Calculated properties

Task: estimate the evGW0@r2SCAN result for chalcopyrite AgAlS2 (space group I-42d) (+3% shear strain between [110] and [001]).
Answer: theoretical band gap 3.40 eV
In experiments on unstrained AgAlS2 (I-42d), the band gap is 3.13 eV (single crystal, room-temperature gap).

Q: What does PBEsol+DMFT give for C15 HfFe2?
A: The largest lasting moment of a d shell in the paramagnet is 0.963 μB, the largest instantaneous moment of a d shell is 2.033 μB and the mass enhancement of the quasiparticles is 2.216.

Q: What does r2SCAN give for BaSrCaFeO6 (space group I-4m2)?
A: The theoretical band gap is 0.00 eV.

Q: What does HSE06 give for SrBa4Se4S (space group Immm) (same cell size and shape as SrPb4Se4S)?
A: The theoretical smallest direct gap is 2.563 eV.

Q: What does PBEsol give for Ba9Ge4O (space group I4/m) (+1% uniaxial strain along [001])?
A: The volume is 35.1 Å³ per atom.

Task: estimate the PBEsol result for V3C2 (space group Cmcm).
Answer: formation energy -0.60 eV per atom

Task: estimate the LAK result for Au6InSn (space group P-6m2).
Answer: density of states within about 0.2 eV of the Fermi level 0.315 states/eV per atom

Q: What does HSE06 give for TiTaCr4 (space group F-43m)?
A: The theoretical band gap is 0.00 eV.

Q: What does rVV10 give for VBr3 (space group C2/m) (spins antiparallel between neighbouring (001) planes)?
A: The largest spin moment on one atom is 1.897 μB and the energy relative to the ferromagnetic start is 7.99 meV per V atom.

Task: estimate the r2SCAN result for La2Cu2O5 (space group P4_2/m).
Answer: density of states within about 0.4 eV of the Fermi level 0.365 states/eV per atom

Task: estimate the PBEsol+SOC result for MnNi2Li (space group Fm-3m).
Answer: magnetic moment 1.03 μB per atom

Q: What does mBEEF give for Cs2PbCl5Br (space group I4mm) (remark: doubtful)?
A: The hole mass (harmonic mean over directions) is 1.844 m_e.

Q: What does r2SCAN give for SrCuF4 (space group I4_1/a)?
A: The largest spin moment on one atom is 0.758 μB.

Q: What does r2SCAN give for In2ZrCl6 (space group P-31m)?
A: The theoretical band gap is 2.41 eV.

Q: What does optPBE-vdW give for Au2ScInS4 (space group P2221) (remark: doubtful: it includes the strain energy of another functional's geometry)?
A: The formation energy is -0.75 eV per atom.

Q: What does r2SCAN give for Co2NiPd (space group P21/m)?
A: The magnetic moment is 1.22 μB per atom.

Task: estimate the PBEsol result for Ta3WTi2C6 (space group P-3m1) (-1% axial strain in the [11-20] direction).
Answer: volume 10.4 Å³ per atom

Q: What does PET-OMAD-S (machine-learned potential) give for Ca3In2Ge4 (space group C2/m) (remark: without LO-TO splitting)?
A: The highest zone-center phonon is 219 cm⁻¹.

Task: estimate the PBEsol result for Sc4GeSe3 (space group P2/c).
Answer: volume 19.9 Å³ per atom

Q: What does PET-OMat-S (machine-learned potential) give for TiV2CrN4 (space group Cmmm)?
A: The bulk modulus is 263 GPa.

Task: estimate the rev-vdW-DF2 result for Mn2Ga2S5 (space group P6_3/mmc) (same cell size and shape as Co2Ga2S5).
Answer: density of states within about 0.4 eV of the Fermi level 0.486 states/eV per atom, spin polarisation near the Fermi level -1.42 % and largest spin moment on one atom 3.441 μB

Q: What does PBEsol give for Ni7SnAl4 (space group P-3m1)?
A: The bulk modulus is 165 GPa.

Task: estimate the vdW-DF-C09 result for ZrNbCu2Sn4 (space group Cm) (pressure: 16 GPa).
Answer: density of states within about 0.4 eV of the Fermi level 0.300 states/eV per atom

Q: What does PBEsol give for Bi8Te3 (space group R-3m) (-1.5% (0001) biaxial strain)?
A: The energy relative to the unstrained cell is 3.278 meV/atom and the mean in-plane stress, positive in tension is -1.020 GPa.